According to DD-r²SCAN, an oxygen divacancy (v_{O}–v_{O}) in β-Ga2O3 (C2/m) (on the O site with 3 Ga neighbours at a mean 1.91 Å and the O site with 3 Ga neighbours at a mean 1.87 Å, net spin 1 μB at charge +1 and 0 μB at charge 0, in a metastable form at charge 0) (remark: one charge is never the lowest (negative U); one vibration describes it poorly; such barriers missed their lab check, and real ones can be far lower) has a classical electron capture barrier at charge +1 from the configuration coordinate diagram of 0.02 eV and an electron capture barrier from Marcus theory (initial charge state +1) of 0.00 eV.
At the HSE06-D3(BJ)//r²SCAN+rVV10 with a ωB97M-V cluster correction level, the etch step H2O2(g) → H2O (near the surface, with no covalent bond to it) + O (on the site's own Si and its neighbour Si), with the surface's Si-Si parted (the first reaction of H2O2 near the Si-Si back bond of (*O)(*Si)(*SiH)SiH; O inserted in one of its back bonds) on silicon (100)-(2×1) with a single hydrogen on each dimer atom (1.18 nm² cell) (remark: r2SCAN+rVV10 missed its lab check on barriers; another bond may react more easily) shows an activation energy from the adsorbed state of 1.15 eV, an energy of the TS referenced to the separated reactants of 0.82 eV, a transition-state energy relative to the final state, ETS − EFS of 6.75 eV and a highest overall barrier between any state and a later state on the energy profile of 1.15 eV.
At the rev-vdW-DF2 level, cyclo[CH2CHCHCHCHCH] adsorbed on Al-terminated γ-TiAl(110) shows a shortest C–Al bond length between adsorbate and surface of 2.24 Å and a r_max(C–C), adsorbate-internal bonds of 1.52 Å.
According to HSE, a substitutional nitrogen impurity (N_O) in amorphous In-Ga-Zn-O of composition In:Ga:Zn = 2:1:3 (at an O site originally bonded to Zn at 1.98 Å, Zn at 2.08 Å, In at 2.17 Å, In at 2.22 Å) (remark: a learned potential made the glass; not checked against measurements, and a related check on crystals missed; a single hole may be bound too weakly; one site in one model) has a correlation energy U of 0.21 eV.
According to r²SCAN+rVV10//rev-vdW-DF2, the reaction of adsorbed MoCl4 with adsorbed BH2 to form adsorbed MoCl3 and BH2Cl on Mo(110) (remark: the same calculation in rev-vdW-DF2 missed its lab check; only an estimate, as no saddle converged; the top lies below the separated reactants or products) has an Ea relative to separately adsorbed reactants of 1.19 eV.
According to r²SCAN, a (210)-oriented surface of Cu (Fm-3m) (16.0 Å slab, relaxed in the 1×1 cell, cut between atomic planes 0.80 Å apart) has a work function Φ of 4.27 eV. When the (210) surface of Cu (Fm-3m) is measured, the work function is 4.37 eV ((210) face).
According to PBE0-D3(BJ)//ωB97X-D3(BJ), the splitting of a free C2F3Cl molecule into neutral CFClCF and F fragments (parent molecule: chlorotrifluoroethylene) (remark: not checked against measurements) has a bond dissociation energy (BDE) at 0 K of 5.34 eV.
At the HSE level, Zr incorporated on the Al sublattice in corundum (Al2O3) (in its lowest form at each charge) (remark: the supercell may bias an open shell's anisotropy; not checked against measurements) shows a formation energy sensitivity to equibiaxial tensile strain in the (001) plane for the defect with charge 0, ∂E_form/∂ε of -349 meV/%, a dE_f/dε for uniaxial stress ∥ [100] (ε > 0 in tension, q = 0, min. over orientations) of -130 meV/% and a strain derivative of the defect formation energy for uniaxial stress along [100] (tensile strain positive), charge state 0, maximum over defect orientations of -112 meV/%.
According to LAK ΔSCF on r²SCAN geometries, an O atom (neighbours Ga at 1.85 Å (which has 4 O), Ga at 1.86 Å (4 O), Zn at 2.22 Å (4 O), Zn at 2.24 Å (4 O); 2.52 Å from the defect) at an O vacancy holding one H (charge +1; as H on metal; the missing O was bonded to 1 Ga and 3 Zn; nearest metals Ga at 1.7 Å, Zn at 2.1 Å, Zn at 2.1 Å, Zn at 2.3 Å and Ga at 3.0 Å) in amorphous In-Ga-Zn-O (In:Ga:Zn = 1:3:2) (remark: not checked against measurements; a learned potential made the glass; without the cell's charged background, about 0.2 eV higher per unit of positive charge) has an O 1s XPS binding energy shift vs. the mean over O atoms in the defect-free film of 0.60 eV.
At the HSE level, a near-interfacial silicon vacancy in a SiO2/Si0.75Ge0.25 heterostructure ((001) orientation, Si0.75Ge0.25 strained in plane to match silicon) (3.3 Å into the Si0.75Ge0.25 from interface 2, at a site bonded to 1 Ge + 3 Si, Fermi level at the VBM of Si0.75Ge0.25, against Si) (remark: one site in one model; a nearby site is lower; a lower state of another sort isn't counted; not converged with the cell's size; not checked against measurements) shows a defect formation energy in charge state +1 of 3.40 eV.
At the ωB97X-D3(BJ) level, gaseous WFCl2 (name: dichlorofluorotungsten) shows a tungsten–fluorine distance of 1.865 Å, a W–Cl distance (center to ligand) of 2.254 Å, a Cl-W-Cl bond angle of 121 degrees and an angle subtended at W by Cl and F of 120 degrees.
At the one-shot HSE06 on r²SCAN+rVV10 orbitals and geometries level, a slab model of the monoclinic ZrO2 (-111) surface (P21/c, free-standing, 5 cation layers) (with 5 H2O taken up on each face per 44 Å² cell) (remark: not checked against measurements; some molecules are loosely bound and turn easily; sensitive to the arrangement of H; the k-mesh can miss a band edge) shows an average bulk-based EA of the two surfaces of 1.18 eV.
At the PBEsol on HSE06 geometries level, Al on Si's site next to Ge on Si's site in α-quartz SiO2 (P3221) (charge 0, spin 1/2, about C1 symmetry, nucleus: O with 1 Si at 1.62 Å and 1 Ge at 1.71 Å, 2.82 Å from the atom with the most spin) (remark: HSE06, which gave the structure, may spread the hole too far) shows a Fermi contact hyperfine coupling a_iso of ¹⁷O of 0.87 MHz, an electron–nuclear dipolar coupling constant T for ¹⁷O (A∥ = A_iso + 2T) of -7.24 MHz, a ¹⁷O quadrupolar coupling constant CQ of -6.56 MHz and a Voronoi atomic spin population ρ of 0.043 electrons.
According to B3LYP-D4/C-PCM, the second transition state in the aqueous cleavage of the Si-Si bond of Si(OH)3-SiH3 (a cluster model of silicon) by HF2⁻ with NH4⁺ (3 further explicit waters, etchant at 1 mol/L, its parts already together, associative path; at this point: Si-Si breaks) has a length of the Si–Si bond to the leaving group of 3.231 Å and an imaginary frequency magnitude of 103 1/cm.
At the PBE0-D3(BJ)//ωB97X-D3(BJ) level, the dissociation of an isolated PdOBr molecule into PdO and Br⁻ upon capture of a free electron (remark: not checked against measurements) shows a thermochemical threshold Eth(0 K) of -0.62 eV.
At the r²SCAN level, an O atom (bonded to 3 In at 2.00 to 2.11 Å) in amorphous In-Ga-Zn-O (In:Ga:Zn = 2:1:1) (defect-free, quenched sample 5) (remark: such values missed their lab check; a learned potential made the glass) shows a C_Q (e²qQ/h) of ¹⁷O of 4.74 MHz and a quadrupole asymmetry parameter η of 0.53.